According to r2SCAN, hexagonal perovskite Ba5Ta4O15 (uniaxial [1-100] strain of +0.8%) (remark: without LO-TO splitting) has a highest-frequency Γ mode without LO–TO splitting of 861 cm⁻¹.
At the PBEsol level, PdTe3Se2 (P2/m, No. 10) shows a polycrystalline shear wave velocity of 1.707 km/s and a Debye temperature ΘD from the average sound velocity of 192.3 K.
At the r2SCAN level, AlPSSe3 (P1, No. 1) (remark: without LO-TO splitting) shows a highest-frequency Γ mode without LO–TO splitting of 508 cm⁻¹.
At the LDA level, CsCaSb (P4/nmm, No. 129) shows a formation enthalpy of -0.90 eV per atom.
According to HSE06, Zn2SnSiBiAs3 (P1, No. 1) has an effective mass of electrons of 0.05 m_0.
At the r2SCAN level, Sr4CaO5 (I4/m) shows a cell volume per atom of 16.5 Å³/atom.
According to HSE06, CoRh2Zn (P4/mmm, No. 123) has a formation enthalpy of -0.46 eV per atom.
According to HISS, Ti3Ga (I4/mmm, No. 139) has a cell volume per atom of 16.1 Å³/atom. Experimentally, Ti3Ga (P63/mmc) has a volume of 16.54 Å³/atom (diffraction).
At the PBEsol+SOC level, Ti3Mn2Fe (P4/mmm, No. 123) (under biaxial strain of -1.5% in the (001) plane) (remark: doubtful) shows a total magnetic moment per atom of 0.11 Bohr magnetons per atom.
At the DD-RSH-CAM level, GaAl2P2Sb (I-4m2, No. 119) (uniaxial [001] strain of -1.2%) shows a computed band gap of 1.63 eV.
At the HSE06 level, Mo2Ru3Al2Rh (Amm2, No. 38) shows a computed band gap of 0.00 eV.
At the EAM (force field) level, L12 Pt3Ag (Pm-3m) (+0.8% biaxial strain in the (001) plane) shows an energy relative to the unstrained structure of 1.293 meV atom⁻¹ and an average in-plane stress (tensile positive) of 1.690 GPa.